Computed values

WC predicts that tetragonal GaMn$_3$ (-2% axial strain in the [001] direction) has a DOS within ~0.2 eV of E$_F$ of 0.789 states/eV per atom, an average Fermi velocity of 2.862 10⁵ m/s, a spin polarisation of the electronic states near the Fermi level of -53.75 % and a maximum spin magnetic moment on a single atom of 2.961 μB. When unstrained GaMn3 (I4/mmm) is measured, the ordered moment is 2 μB (powder, for Mn, neutron diffraction).